Computed values

With GFN1-xTB (tight binding), we obtain for SnSiGe2 (Fmm2) (+4.5% biaxial strain in the (010) plane) a volume of 27.4 Å³/atom.
Calculations on gold gallium telluride (AuGaTe2) (P1) (+1% biaxial strain in the (001) plane) with PET-OMat-S+D3(BJ) (machine-learned potential) yield a volume of 28.5 Å³/atom.
Calculations on indium(III) phosphate (InPO4) (I41/amd) with DFT-PBEsol yield a volume of 11.1 Å³/atom. As measured, InPO4 (Cmcm) has a volume of 11.75 Å³/atom (diffraction).
Calculations on B3PAsSb (Imm2) (at 3 GPa) with DFT-PBEsol yield a volume of 13.9 Å³/atom.
Calculations on B2NP (R3m) with DFT (r2SCAN) yield a volume of 8.8 Å³/atom.
Calculations on indium aluminum gallium oxide (InAlGa2O6) (Cm) with DFT-PBEsol yield a volume of 11.1 Å³/atom.
With DFT-PBEsol, we obtain for Li2CdSiSe3Te (Cm) a volume of 24.8 Å³/atom.
With DFT-PBEsol, we obtain for InAu2Sb (Pm) a volume of 21.4 Å³/atom.
With DFT-PBEsol, we obtain for Lu3HfPd4 intermetallic (Cm) (-0.8% uniaxial strain along [001]) a volume of 19.6 Å³/atom.
Calculations on Zr3C2 (P-3m1) (+1.5% biaxial strain in the (11-20) plane) with PET-MAD-S 1.6 (machine-learned potential) yield a volume of 16.4 Å³/atom.
With SCAN+rVV10, we obtain for polar orthorhombic hafnia (Pca21) a volume of 10.8 Å³/atom. Experimentally, HfO2 (P21/c) has a volume of 11.53 Å³/atom (diffraction).
With DFT (r2SCAN), we obtain for hafnium zirconium tantalum germanide (HfZrTa2Ge2) (I4mm) (+0.5% uniaxial strain along [110]) a volume of 18.5 Å³/atom.
With GAM, we obtain for Rb4SSe (P4/mmm) (+1% biaxial strain in the (001) plane) a volume of 43.4 Å³/atom.
Calculations on Na2YBiTe2Se2 (P2/m) with DFT (r2SCAN) yield a volume of 29.6 Å³/atom.
Calculations on NaIrS2 (P3m1) with PET-OMat-S (machine-learned potential) yield a volume of 19.9 Å³/atom.
With DFT (r2SCAN), we obtain for GaNbO4 (C2/m) (-0.75% biaxial strain in the (001) plane) a volume of 12.3 Å³/atom. In experiments on unstrained GaNbO4 (C2), the volume is 12.59 Å³/atom (diffraction).
With DFT (r2SCAN), we obtain for InAl3P3As (P3m1) a volume of 22.4 Å³/atom.
Calculations on ScIrRhGa (F-43m) with BEEF-vdW yield a volume of 15.4 Å³/atom.
With DFT (r2SCAN), we obtain for tin germanide (Sn3Ge7) (R3m) a volume of 26.5 Å³/atom.
Calculations on copper mercury indium telluride (CuHgInTe3) (Cm) with DFT (r2SCAN) yield a volume of 32.0 Å³/atom.
With vdW-DF2, we obtain for Cs2GeCl5Br (I4mm) (+1.6% uniaxial strain along [110]) a volume of 32.7 Å³/atom.
With DFT (r2SCAN), we obtain for AlHf4N4 (I4/m) a volume of 12.3 Å³/atom.
With DFT-PBEsol, we obtain for NaBaLaWO6 (F-43m) a volume of 15.5 Å³/atom.
Calculations on Sc3AuGa2AlGe2 (Amm2) with DFT (r2SCAN) yield a volume of 17.9 Å³/atom.